r²SCAN+U gives ZnFe2F6 (space group P42/mnm) a volume of 12.0 Å³/atom.

r²SCAN+rVV10 predicts that Sn₆SbSe₃S₂ (space group C2/m) has a volume of 26.2 Å³/atom.

r²SCAN+rVV10 predicts that C9H10NO12Tb (space group P-1) has a volume of 9.8 Å³/atom.

r2SCAN gives VMnNi₂ (space group P4/mmm) a volume of 11.7 Å³/atom.

r²SCAN+rVV10 predicts that C₁₄H₁₇ClO₃S (space group P2₁) has a volume of 9.7 Å³/atom.

r2SCAN predicts that Zr3BSe2 (space group Fddd) has a volume of 18.7 Å³/atom.

r2SCAN gives MoPt₆Ga (space group P4/mmm) a volume of 15.2 Å³/atom.

r2SCAN predicts that MnPd6Sn (space group P4/mmm) has a volume of 15.4 Å³/atom.

r2SCAN predicts that Fe₂Pd₈Pt (space group C2/m) has a volume of 14.6 Å³/atom.

r²SCAN+rVV10 gives TlGdMnS₃ (space group Cmcm) a volume of 24.8 Å³/atom.

r2SCAN predicts that NaNpN2 (space group C2/m) has a volume of 15.1 Å³/atom.

r²SCAN+rVV10 gives Zn(C₂NF₃)₂(AsF₆)₂ (space group P2₁/c) a volume of 13.1 Å³/atom.

r²SCAN+U+rVV10 predicts that MnGa₂Br₆Cl₂ (space group C2/m) has a volume of 29.8 Å³/atom.

r2SCAN predicts that Y₂SiB₃ (space group Fmmm) has a volume of 13.7 Å³/atom.

r2SCAN predicts that AlGe (space group Cm) has a volume of 20.8 Å³/atom.

r2SCAN predicts that Sc₅Mg₂Rh₂Au (space group P4/mbm) has a volume of 20.9 Å³/atom.

r²SCAN+rVV10 gives BaAg₂Se₂ (space group P3̄m1) a volume of 26.2 Å³/atom.

r2SCAN predicts that Ba₃Pt₄In₂ (space group C2/m) has a volume of 26.7 Å³/atom.

As measured, AgAuZn2 (Fm-3m) has a volume of 15.60 Å³/atom (diffraction). r2SCAN gives AgAuZn₂ (space group P4/mmm) a volume of 15.6 Å³/atom.

r2SCAN predicts that Ba₂SrZn (space group P4/mmm) has a volume of 47.4 Å³/atom.

r2SCAN predicts that TiRhZn (space group Cmcm) has a volume of 14.8 Å³/atom.

r2SCAN predicts that Na₂CrF₈ (space group C2/m) has a volume of 13.1 Å³/atom.

r2SCAN gives LiPbVO₅ (space group C2/c) a volume of 14.1 Å³/atom.

r2SCAN predicts that ordered Ca₂Mg₀.₅Zn₂.₅ (space group P4/mmm) has a volume of 22.9 Å³/atom.